Calculated properties

SrAu2Al (Pnma)
functional: r2SCAN meta-GGA
ΔE$_f$: -0.8 eV per atom

monoclinic ordered Au$_2$Ga$_{0.5}$Al$_{0.5}$ (P2$_1$/c)
functional: r2SCAN meta-GGA
ΔE$_f$: -0.2 eV per atom

orthorhombic SrCaMnTiO$_6$ (Pma2)
functional: r²SCAN+U
ΔE$_f$: -3.0 eV per atom

tetragonal LaNiRhSnAs (P4/nmm)
functional: r2SCAN meta-GGA
ΔE$_f$: -0.9 eV per atom

La3Pd2Cu9 (Immm)
functional: r2SCAN meta-GGA
ΔE$_f$: -0.3 eV per atom

Ca2Pd4GeAs3 (P-4m2)
functional: r2SCAN meta-GGA
ΔE$_f$: -0.8 eV per atom

triclinic C$_{14}$H$_{22}$Cu$_3$O$_{16}$S$_2$ (P-1)
functional: r²SCAN+rVV10
ΔE$_f$: -0.7 eV per atom

triclinic K$_2$Mn$_2$Br$_7$ (P-1)
functional: r²SCAN+U+rVV10
ΔE$_f$: -1.3 eV per atom

monoclinic Y$_5$HfP$_6$ (C2/m)
functional: r2SCAN meta-GGA
ΔE$_f$: -1.8 eV per atom

monoclinic WNi$_4$P$_{16}$ (C2/c)
functional: r2SCAN meta-GGA
ΔE$_f$: -0.3 eV per atom

trigonal RbMn$_2$PuI$_8$ (P-3)
functional: r²SCAN+U
ΔE$_f$: -1.2 eV per atom

triclinic Ba$_5$Sr$_2$Ca$_{12}$ (P-1)
functional: r2SCAN meta-GGA
ΔE$_f$: 0.0 eV per atom

triclinic AgAl$_3$ (P-1)
functional: r2SCAN meta-GGA
ΔE$_f$: 0.0 eV per atom

cubic Y$_{12}$Ni$_6$Pd (Im-3)
functional: r2SCAN meta-GGA
ΔE$_f$: -0.3 eV per atom

tetragonal CaNi$_2$GeAs (I4mm)
functional: r2SCAN meta-GGA
ΔE$_f$: -0.7 eV per atom

orthorhombic Cs$_3$VO$_2$S$_2$ (Imm2)
functional: r²SCAN+rVV10
ΔE$_f$: -1.9 eV per atom

Y2PTe (R3m)
functional: r²SCAN+rVV10
ΔE$_f$: -1.8 eV per atom

monoclinic K$_2$PbVCl$_8$ (P2/m)
functional: r²SCAN+U+rVV10
ΔE$_f$: -1.5 eV per atom

monoclinic AgCrO$_4$ (P2$_1$/c)
functional: r2SCAN meta-GGA
ΔE$_f$: -1.2 eV per atom

tetragonal CaRh$_4$Zn$_8$ (I4/mmm)
functional: r2SCAN meta-GGA
ΔE$_f$: -0.4 eV per atom

monoclinic TlCdO(PO$_4$) (C2/c)
functional: r2SCAN meta-GGA
ΔE$_f$: -1.7 eV per atom

tetragonal FeRh$_2$Pt$_9$ (P4/mmm)
functional: r2SCAN meta-GGA
ΔE$_f$: -0.1 eV per atom

monoclinic Ca$_2$ScF$_7$ (P2$_1$/c)
functional: r2SCAN meta-GGA
ΔE$_f$: -4.2 eV per atom

monoclinic Co$_3$Ti(PO$_4$)$_4$ (Pm)
functional: r²SCAN+U
ΔE$_f$: -2.2 eV per atom

monoclinic LiMn(AsO$_4$)(CO$_3$) (P2$_1$)
functional: r²SCAN+U
ΔE$_f$: -1.7 eV per atom

orthorhombic CsIn$_2$CrF$_6$ (Pnnm)
functional: r²SCAN+U
ΔE$_f$: -2.6 eV per atom

rhombohedral CaTaN$_2$ (R-3m)
functional: r2SCAN meta-GGA
ΔE$_f$: -1.4 eV per atom
measured: formation enthalpy -643.7 kJ/mol (powder, high-temperature oxide melt drop solution calorimetry)

tetragonal Cs$_4$KCuO$_2$S (P4/mmm)
functional: r²SCAN+rVV10
ΔE$_f$: -1.2 eV per atom

rhombohedral BaNi$_4$P$_2$ (R-3m)
functional: r2SCAN meta-GGA
ΔE$_f$: -0.6 eV per atom

monoclinic Nb$_4$CS$_5$ (C2/m)
functional: r2SCAN meta-GGA
ΔE$_f$: -1.1 eV per atom

K2RaSnPo4 (I-42m)
functional: r²SCAN+rVV10
ΔE$_f$: -0.9 eV per atom

Rb3Zn2F8 (R-3m)
functional: r2SCAN meta-GGA
ΔE$_f$: -2.5 eV per atom